Simulation summary

PBEsol run on Ba2Cu2BiSb (space group P-4m2) finished: V/N = 28.6 Å3/atom
r2SCAN run on Co7Ge3Si (space group P-6m2) (remark: doubtful) finished: V/N = 11.9 Å3/atom
PET-MAD-S 1.6 (machine-learned potential) run on Al4NAs3 (space group Amm2) finished: V/N = 19.2 Å3/atom
MACE-MPA-0 (machine-learned potential) run on antiperovskite Sr3SnO finished: V/N = 27.5 Å3/atom
r²SCAN+D3(BJ) run on CS14 (space group R-3m), at 1 GPa finished: V/N = 23.7 Å3/atom [experimental value: CS14 (R-3m) at ambient pressure: volume 25.30 Å³/atom (diffraction)]
MACE-MPA-0 (machine-learned potential) run on Cu4In3 (space group I4/mmm) finished: V/N = 17.0 Å3/atom
r2SCAN run on Ti3AlN (space group Pm-3m), +1.5% biaxial strain in the (111) plane finished: V/N = 14.1 Å3/atom
PET-OMAD-S (machine-learned potential) run on 21H-SiC, -3% biaxial strain in the (0001) plane finished: V/N = 9.8 Å3/atom [experimental value: unstrained SiC (51-layer polytype, R3m): volume 10.34 Å³/atom (diffraction)]